DFT results

r2SCAN+D3(BJ) gives TlNaSe2 (No. 160) (on the lattice of NaInSe2) a theoretical smallest direct gap of 0.547 eV.
GW (G0W0@HSE06) gives Na3In3SeS5 (P31m) (at 1 GPa) a theoretical smallest direct gap of 3.428 eV.
hybrid DFT (HSE06) predicts that MgSr2BN3 (No. 123) has a theoretical smallest direct gap of 1.607 eV.
DSH predicts that TaCs3SeTe3 (No. 160) has a theoretical smallest direct gap of 3.277 eV.
HSEsol gives Al2YN3 (No. 44) a theoretical smallest direct gap of 2.886 eV.
DFT (LDA) gives MgCd5S2Te4 (P3m1) (at 6 GPa) (remark: doubtful: the gap is so narrow that the bands may be crossed or inverted) a theoretical smallest direct gap of 0.117 eV.
hybrid DFT (HSE06) predicts that Al3PAs2 (No. 156) (+2.4% biaxial strain in the (0001) plane, other dimensions held) has a theoretical smallest direct gap of 2.636 eV.
DD-RSH-CAM+SOC predicts that Sc3In2AgSe8 (R3m) has a theoretical smallest direct gap of 0.822 eV.
hybrid DFT (HSE06) predicts that W3MoS8 (No. 187) has a theoretical smallest direct gap of 2.256 eV. Experiment gives Mo0.25W0.75S2 (alloy, P63/mmc) an optical gap of 1.9 eV (1 layer, reflectance contrast at room temperature).
TASK gives GeSi5 (P3m1) (at 1 GPa) a theoretical smallest direct gap of 2.277 eV.
SCAN0 gives 3R-CuLaO2 (+3% uniaxial strain along [11-20]) a theoretical smallest direct gap of 4.776 eV, an energy relative to the unstrained cell of 5.919 meV/atom and a uniaxial stress, positive in tension of 3.815 GPa.
DFT (PBEsol) gives AlGa3P4 (No. 215) a theoretical smallest direct gap of 1.521 eV.
hybrid DFT (HSE06) predicts that Ga3CuAs2Se2 (No. 115) (at 4.5 GPa) has a theoretical smallest direct gap of 1.243 eV.
optPBE-vdW predicts that Ba2HFI2 (No. 115) (+0.8% uniaxial strain along [110]) has a theoretical smallest direct gap of 3.734 eV.
hybrid DFT (HSE06) gives GaLiNa2I4 (No. 139) a theoretical smallest direct gap of 2.666 eV.
hybrid DFT (HSE06) gives weberite-type TaLa3O7 (No. 63) (-3% uniaxial strain along [010], other dimensions held) a theoretical smallest direct gap of 4.961 eV. Experimentally, unstrained TaLa3O7 (orthorhombic weberite, Cmcm) has a band gap of 4.6 eV.